Calculated properties

## In$_{0.6875}$Ga$_{0.3125}$As$_{0.5625}$P$_{0.4375}$/In$_{0.4375}$Al$_{0.5625}$As$_{0.75}$P$_{0.25}$ heterojunction, coherently strained to (001)-oriented InP
HSE06 + SOC results
electron barrier from In$_{0.6875}$Ga$_{0.3125}$As$_{0.5625}$P$_{0.4375}$ into In$_{0.4375}$Al$_{0.5625}$As$_{0.75}$P$_{0.25}$: 0.605 eV
hole barrier from In$_{0.6875}$Ga$_{0.3125}$As$_{0.5625}$P$_{0.4375}$ into In$_{0.4375}$Al$_{0.5625}$As$_{0.75}$P$_{0.25}$: 0.180 eV
calculated energy gap of In$_{0.6875}$Ga$_{0.3125}$As$_{0.5625}$P$_{0.4375}$: 0.884 eV
calculated energy gap of In$_{0.4375}$Al$_{0.5625}$As$_{0.75}$P$_{0.25}$: 1.67 eV

## HfRu(100) on a LiF(100) substrate
r2SCAN+rVV10 results
shortest interatomic distance across the interface: 2.65 Å

## P-3m1 TiTe2(0001) on Im-3m W(110), fit 3
r2SCAN+rVV10 results
W$_{sep}$: 1.71 J/m²
shortest interatomic distance across the interface: 2.71 Å
contact potential across the interface: -0.0142 eV

## Sb3Ta on amorphous ZrO2
DFT (r2SCAN) results
remark: a learned potential made the glass
work function of the metal surface exposed by separating the interface: 4.41 eV
W$_{sep}$ (unrelaxed): 0.378 J/m²

## orthorhombic CrB
DFT (r2SCAN) results
magnetic moment: 0.00 μB per atom

## RuAl(110) on a SnSe(100) [Pnma] substrate
r2SCAN+rVV10 results
shortest interatomic distance across the interface: 2.54 Å
potential step due to the interface dipole: 0.959 eV

## bilayer NbS2Cl2
r2SCAN+rVV10 results
remark: this method failed a lab check: work of separation
work of separation W$_{sep}$: 0.230 J/m²

## HoTl(111) on a Cu(111) substrate
r2SCAN+rVV10 results
W$_{sep}$: 2.33 J/m²
shortest interatomic distance across the interface: 2.62 Å
contact potential across the interface: -0.738 eV

## Al$_2$O$_3$ with a Sb$_3$Al metal gate
r2SCAN with HSE06 band edges results
remark: a learned potential made the glass; doubtful
p-SBH: 4.07 eV

## ferroelectric orthorhombic ZrO$_2$(100)/Zr$_3$GeO$_8$(001) heterostructure
r2SCAN+rVV10 with HSE06 band edges results
hole barrier from ZrO$_2$ into Zr$_3$GeO$_8$: 0.324 eV
electron barrier from Zr$_3$GeO$_8$ into ZrO$_2$: 0.109 eV

## WO$_3$ [No. 157]
DFT (r2SCAN) results
cell volume per atom: 15.1 Å³/atom
observed: WO3 (P21/c): volume 13.24 Å³/atom (diffraction)

## ZnO(10$\bar{1}$0) on an AlInN$_2$(010) [wurtzite (10-10)] substrate
r2SCAN+rVV10 results
W$_{sep}$: 3.03 J/m²
shortest interatomic distance across the interface: 1.98 Å
potential step due to the interface dipole: 0.316 eV

## orthorhombic W$_2$C
DFT (r2SCAN) results
magnetic moment: 0.00 μB per atom

## Pnma Pd3B(001) on Pmc21 AlGaN2(100) [wurtzite (11-20)], fit 3
r2SCAN+rVV10 results
remark: this method failed a lab check: work of separation
W$_{sep}$: 2.42 J/m²

## F-43m GaAs(110) on Fm-3m CaO(100)
r2SCAN+rVV10 results
W$_{sep}$: 0.464 J/m²
shortest interatomic distance across the interface: 1.92 Å
potential step due to the interface dipole: 1.82 eV

## hexagonal GaN(11$\bar{2}$0) covered by ZrRu(110), coincidence cell 2
r2SCAN+rVV10 with HSE06 band edges results
remark: this method failed a lab check: a barrier's change between two metals on one substrate
n-SBH: 1.02 eV
p-SBH: 2.18 eV

## CaS(100)/NdOCl(001) heterostructure
r2SCAN+rVV10 with HSE06 band edges results
remark: 4f levels left out
hole barrier from CaS into NdOCl: 2.00 eV
electron barrier from NdOCl into CaS: -0.540 eV

## BaF$_2$(111) on a CsO(010) substrate
r2SCAN+rVV10 results
W$_{sep}$: 0.547 J/m²
shortest interatomic distance across the interface: 2.58 Å
potential step due to the interface dipole: 0.867 eV

## Pmc21 AlGaN2(110) [wurtzite (10-10)] on I41/amd YVO4(110), fit 2
r2SCAN+rVV10 results
W$_{sep}$: 1.61 J/m²
shortest interatomic distance across the interface: 1.80 Å
potential step due to the interface dipole: 0.354 eV

## Fm-3m VH2(111) on P63/mmc K3Sb(0001)
r2SCAN+rVV10 results
remark: this method failed a lab check: work of separation
W$_{sep}$: 0.434 J/m²

## MgO$_2$H$_2$(0001) covered by TiTe$_2$(0001)
r2SCAN+rVV10 with HSE06 band edges results
remark: this method failed a lab check: a barrier's change between two metals on one substrate
n-SBH: 5.55 eV
p-SBH: 0.994 eV

## Fm-3m Au(111) on Fm-3m LiH(100)
r2SCAN+rVV10 with HSE06 band edges results
remark: this method failed a lab check: a barrier's change between two metals on one substrate
n-SBH: 2.36 eV
p-SBH: 1.60 eV

## BaF$_2$(111) on a Zn$_2$SiO$_4$(21$\bar{3}$1) substrate
r2SCAN+rVV10 results
W$_{sep}$: 0.789 J/m²
shortest interatomic distance across the interface: 1.88 Å
potential step due to the interface dipole: -1.29 eV

## Ga$_{0.0625}$In$_{0.9375}$As/Al$_{0.6875}$Ga$_{0.3125}$As$_{0.375}$Sb$_{0.625}$ heterojunction, coherently strained to (001)-oriented In$_{0.875}$Al$_{0.125}$As
HSE06 + SOC results
electron barrier from Ga0.0625In0.9375As into Al0.6875Ga0.3125As0.375Sb0.625: 1.22 eV
hole barrier from Ga0.0625In0.9375As into Al0.6875Ga0.3125As0.375Sb0.625: -0.187 eV
calculated energy gap of Ga0.0625In0.9375As: 0.322 eV
calculated energy gap of Al$_{0.6875}$Ga$_{0.3125}$As$_{0.375}$Sb$_{0.625}$: 1.35 eV